Computed values

1. Ga3Al2AsSb4 (Imm2): DFT (PBEsol) volume per atom 27.5 Å^3/atom
2. ordered W0.5Mo0.5S2 (Pm), freestanding sheet, N = 2 layers: optB88-vdW (remark: doubtful) EA 4.43 eV
3. Mg2GeSiO6 (R3), v_{Mg} (q = 0) center (site 2 of 2), calculated in a cell of 40 atoms: DFT (PBE) net spin magnetization integrated over the cell 2 μ_B, highest spin moment of any atom 0.258 μ_B
4. B11 TiCu, (0 0 1) facet, film thickness 5.8 Å: rev-vdW-DF2 electronic DOS in a window of about ±0.2 eV centered on the Fermi energy 2.273 states/eV per atom
5. tungsten dinitride (P-6m2): DFT (PBEsol) second-order elastic constant C44 234.4 GPa, Voigt-Reuss-Hill Poisson ratio ν_VRH 0.238, longitudinal wave velocity of the polycrystalline aggregate 7.490 km/s, polycrystalline shear wave velocity 4.393 km/s, Debye temperature ΘD from the average sound velocity 686.7 K
6. 9R-ZnS (R3m), (11-20) surface, 5.8 Å film: RPBE+U (remark: doubtful: it includes the strain energy of another functional's geometry) surface formation energy 0.34 J/m²
7. Sc2YInO6 (R3): MACE-MPA-0+D3(BJ) (machine-learned potential) polycrystalline shear wave velocity 3.710 km/s, Debye temperature ΘD from the average sound velocity 528.2 K
8. Cu3Ti-type Cu3Sn, (1 0 0) facet, film thickness 4.3 Å: DFT (LDA) (remark: doubtful: it includes the strain energy of another functional's geometry) surface formation energy 1.27 J/m²
9. α-quartz SiO2 (P3121), (0001) surface, 10.9 Å film: AM05 calculated bandgap energy 3.75 eV [experimental value: bulk SiO2 (quartz, P3121): band gap = 9.0 eV (approximate)]
10. D019 WCo3 (P63/mmc), neutral N interstitial, 24-atom cell, W-rich: DFT (r2SCAN) (remark: doubtful: it includes the strain energy of another functional's geometry) ΔEf 1.03 eV
11. Na2HCl, (11-20) surface slab, film thickness ~7 Å, {110}-oriented with respect to the parent cubic axes, Br in place of the outermost Cl: HSEsol calculated bandgap energy 4.28 eV
12. ilmenite CdSnO3 (R-3): DFT (PBE) unit-cell parameter a 5.556 angstrom, c lattice constant 15.28 angstrom, density ρ 6.810 g/cm3, avg. NN distance rNN 2.119 angstrom, Cd–neighbour distance averaged over the 6 closest atoms 2.385 angstrom [experimental value: a = 5.453, c = 14.96 Å; CdSnO3 (perovskite type, Pnma): density = 7.615 g/cm³ (X-ray cell volume)]